Computed values

Compound, Space group, Case, Theory, Result, observed
NaSb₃F₁₀, #173, "neutral interstitial Cu atom, supercell of 28 atoms", WC, total spin moment per cell 1 μB; largest single-site spin moment (m_max) 0.066 μB, -
YNbB₄, #47, "neutral missing Nb atom, supercell of 24 atoms", GGA-PBE, DOS near E_F (about ±0.4 eV) 0.225 states/eV per atom, -
Fe₃Si, #225, "(110) surface, 5.9 Å thick", LDA, net magnetization 1.40 μB per atom, -
Pb₄Sn₂Se₄TeS, #38, -, GGA-PBEsol, calculated density 7.533 g/cm³; mean NN distance 2.945 Å; a-axis length 6.097 Å; b-axis length 6.097 Å; c 18.28 Å; mean bond length at the Te site for 6-fold coordination 3.089 Å, -
TiO₂(B), #12, "(001) surface, 18.8 Å thick", GGA-PBEsol, ionization potential 6.95 eV, "TiO2 (P42/mnm): ionisation energy = 7.36 eV (single crystal, (001) face, photoelectron spectroscopy)"
L10 PdHg, -, "substitutional Ga impurity at the Hg site, 1/16 substitution", GGA-PBEsol, substitution energy E_sub -0.58 eV, -
HfSi₂N₄, #122, -, GGA-PBEsol, V/N 10.4 Å³/atom, -
TiNbInC, #187, "substitutional Cl impurity at the C site, 1/8 substitution", GGA-PBE, DOS near E_F (about ±0.4 eV) 0.503 states/eV per atom, -
RbLi₂Au₃, #164, -, PET-MAD-S 1.6 (machine-learned potential), Θ_D (elastic) 148.3 K, -
Mn2BiSbSe4I2, Cm, -, LDA, computed energy band gap 0.41 eV, -
γ-TiCu, #129, "(001) surface, 17.8 Å thick", GGA-PBE, workfunction 4.13 eV, -
Ti4Al2CN, P-3m1, "Ga substituting for Al, 25% Ga", optB88-vdW, DOS near E_F (about ±0.4 eV) 0.420 states/eV per atom, -
BaSr₂TiMoO₈, #160, -, GGA-PBE, V/N 16.4 Å³/atom, -
Re₃MoSb₂S₄, #6, -, GGA-PBE, heat of formation -0.25 eV/atom, -
2H-GaCuO2, P63/mmc, "(10-10) surface, 13.1 Å film", r²SCAN+D3(BJ)-ATM, ionization potential 5.02 eV, -
BaYbPBr, #160, "(112̄0) surface, 6.7 Å thick", GGA-PBE, mean NN distance 2.879 Å; z_max − z_min of the slab's atomic positions 4.810 Å; closest atom–atom distance 2.730 Å, -